[hybrid DFT (HSE06)] β-Li3TaO4 (C2/c): mean atomic volume = 9.3 A^3/atom; vs measured: volume = 9.39 Å³/atom (diffraction)
[DFT (r2SCAN)] TiAl7 (Fm-3m, cubic), +1% (001) biaxial strain: mean atomic volume = 16.0 A^3/atom
[DFT (PBEsol)] Mg3CdF8 (Cmmm, orthorhombic), +3% (100) biaxial strain: mean atomic volume = 12.5 A^3/atom
[r2SCAN+rVV10] HfNbSe2Te2 (P3m1, trigonal): mean atomic volume = 26.2 A^3/atom
[DFT (r2SCAN)] In5PSb4 (Cmmm, orthorhombic), under an applied pressure of 2 GPa: mean atomic volume = 26.3 A^3/atom
[DFT (r2SCAN)] Pb3P2Se6 (P-3, trigonal), +2% uniaxial strain parallel to [1-100]: mean atomic volume = 29.0 A^3/atom
[DFT (PBEsol)] MgSc2N (P6_3/mmc, hexagonal), -1.5% (0001) biaxial strain: mean atomic volume = 17.0 A^3/atom
[DFT (PBEsol)] Cs2CuAuCl2Br4 (I4/mmm, tetragonal): mean atomic volume = 30.1 A^3/atom
[DFT (r2SCAN)] ZrTiPd2 (P4/mmm), -1.5% biaxial strain in the (001) plane: mean atomic volume = 16.8 A^3/atom
[hybrid DFT (HSE06)] Y3ScPt4Ag4 (Cm, monoclinic), +3.6% uniaxial strain parallel to [100]: mean atomic volume = 20.1 A^3/atom
[BEEF-vdW] MnNiSi4 (P4/mmm, tetragonal): mean atomic volume = 13.0 A^3/atom
[GFN1-xTB (tight binding)] RuIr8 (I4/mmm): mean atomic volume = 15.1 A^3/atom
[DFT (r2SCAN)] AgCu2Sn4 (C2/m): mean atomic volume = 21.1 A^3/atom
[r2SCAN+rVV10] MnB4 (Immm, orthorhombic), ferromagnetic alignment: mean atomic volume = 7.3 A^3/atom; vs measured: MnB4 (C2/m): volume = 7.33 Å³/atom (diffraction)
[PET-OMat-S (machine-learned potential)] HfTaV2O8 (C2/m, monoclinic): mean atomic volume = 11.5 A^3/atom
[DFT (r2SCAN)] HfTiAu8Zn6 (Cmmm, orthorhombic), +1.2% uniaxial strain parallel to [100]: mean atomic volume = 16.3 A^3/atom
[PET-MAD-S 1.6 (machine-learned potential)] La4GeSi3 (Pmm2, orthorhombic): mean atomic volume = 25.8 A^3/atom
[vdW-DF2] Pb3Te4 (C2/m, monoclinic): mean atomic volume = 41.2 A^3/atom
[PET-OMat-S (machine-learned potential)] CdIn8 (I4/mmm, tetragonal), under an applied pressure of 2 GPa: mean atomic volume = 25.8 A^3/atom
[PET-OMAD-S (machine-learned potential)] Ga4NAs3 (P3m1): mean atomic volume = 19.7 A^3/atom
[DFT (r2SCAN)] AlB4P4Sb (Imm2, orthorhombic): mean atomic volume = 14.5 A^3/atom
[DFT (r2SCAN)] Ca4SnGeTe6 (C2/m, monoclinic): mean atomic volume = 31.8 A^3/atom
[MACE-MPA-0 (machine-learned potential)] Ca2AuGe2 (C2/m): mean atomic volume = 23.2 A^3/atom
[SevenNet-l3i5 (machine-learned potential)] W3Mo2 (Fmmm, orthorhombic), +0.75% uniaxial strain parallel to [001]: mean atomic volume = 16.1 A^3/atom